Calculated properties

We ran PBE+U on TlCrRhO$_4$ (thallium chromium rhodium oxide) (space group C2/c, monoclinic) and found that its energy of formation is -1.4 eV per atom.
We ran PW91 on the Ir-Co compound IrCo (space group R$\bar{3}$m, rhombohedral) (remark: not the ground state) and found that its density of states within about 0.2 eV of the Fermi level is 1.467 states/eV per atom, its mean Fermi velocity is 3.800 10⁵ m/s, its spin polarisation near the Fermi level is -7.65 % and its largest spin moment on one atom is 1.358 μB.
We ran PBE+rVV10L on Co2GeSi (space group P21) (remark: doubtful: it includes the strain energy of another functional's geometry) and found that its energy of formation is -0.4 eV per atom.
When CaSnSe$_2$ (calcium tin selenide) (space group R$\bar{3}$m, rhombohedral) is calculated with PBE, the mean electron mass is 0.20 electron masses.
When defect chalcopyrite HgGa$_2$S$_4$ (space group I$\bar{4}$, tetragonal) ((001) biaxial strain, ε = +0.5%) is calculated with PBEsol, the lattice constant a is 5.538 Å, the lattice constant c is 10.18 Å, the density is 4.983 g/cm³, the mean distance to the nearest neighbour is 2.324 Å, the shortest distance from Ga to its first shell of neighbours is 2.287 Å and the longest distance from Ga to its first shell of neighbours is 2.287 Å. In experiments on unstrained HgGa2S4 (defect chalcopyrite, I-4), the density is 5 g/cm³. In experiments on unstrained HgGa2S4 (tetragonal, I-4), a = 5.507, c = 10.23 Å.
We ran PBE on the Mo-Al compound MoAl$_2$ (space group I4$_1$/amd, tetragonal) and found that its lattice constant a is 3.899 Å, its lattice constant c is 24.04 Å, its density is 5.449 g/cm³, its mean distance to the nearest neighbour is 2.641 Å, its shortest distance from Al to its first shell of neighbours is 2.637 Å and its longest distance from Al to its first shell of neighbours is 2.888 Å.
We ran MACE-MPA-0 (machine-learned potential) on NbTeF$_2$ (space group P4/mmm, tetragonal) and found that its lowest optical phonon at the zone centre (negative if imaginary) is -160.2 cm⁻¹.
We ran LDA on TaMoSe$_4$ (tantalum molybdenum selenide) (space group P2/m, monoclinic) and found that its density of states within about 0.2 eV of the Fermi level is 0.534 states/eV per atom.
We ran PBEsol on HfGe$_2$SiO$_8$ (space group C2/m, monoclinic) and found that its volume is 10 Å³ per atom.
We ran PBE on SnWSe$_4$ (tin tungsten selenide) (space group P$\bar{3}$m1, trigonal) (remark: doubtful: the average over energy may be far from the value at the Fermi level itself, and can even change the other way) and found that its density of states within about 0.2 eV of the Fermi level is 0.276 states/eV per atom.
We ran r2SCAN on SnSi$_3$C$_2$Ge$_2$ (space group Cmm2, orthorhombic) (external pressure of 2.5 GPa) and found that its longest distance from Si to its first shell of neighbours is 1.910 Å and its change in volume is -2.151 %.
We ran LDA on cinnabar-type HgTe ((0001) biaxial strain, ε = +0.5%) (remark: doubtful: it relaxed to a cell whose proportions differ from the given one's by over 8%) and found that its volume is 27 Å³ per atom. As measured, unstrained HgTe (F-43m) has a volume of 33.50 Å³/atom (diffraction).